Calculated properties

## zinc-blende ZnS (space group F-43m), +1% uniaxial strain along [001]
PBEsol+U+D3(BJ)-ATM results
volume: 19 Å3/atom
measured: unstrained ZnS (F-43m): volume 19.84 Å³/atom (diffraction)